Calculations on BaHfN2 (space group I-42d, tetragonal) with HSE06 yield a calculated electronic band gap of 3.10 eV. When BaHfN2 (P4/nmm) is measured, the band gap is 2.17 eV (polycrystal, optical absorption edge).
Calculations on MgAl2GeN4 (space group I-4, tetragonal) with DD-r2SCANH yield a calculated electronic band gap of 5.16 eV.
Calculations on Si3Ge2Sn (space group I-4m2, tetragonal) (-3.6% uniaxial strain along [001]) with LDA yield a calculated electronic band gap of 0.00 eV.
Calculations on Al3Sb2As (space group Cm, monoclinic) with LDA yield a calculated electronic band gap of 0.46 eV.
With HSE06, we obtain for GaAlB3N5 (space group R3m, rhombohedral) a calculated electronic band gap of 3.66 eV.
With r2SCAN, we obtain for ScInW2N6 (space group Pm, monoclinic) a calculated electronic band gap of 1.74 eV.
Calculations on ScAlPAs (space group Cc, monoclinic) with r2SCAN50 yield a calculated electronic band gap of 4.19 eV.
Calculations on Sn2GeSi5 (space group P3m1) with HISS (remark: doubtful) yield a calculated electronic band gap of 0.54 eV.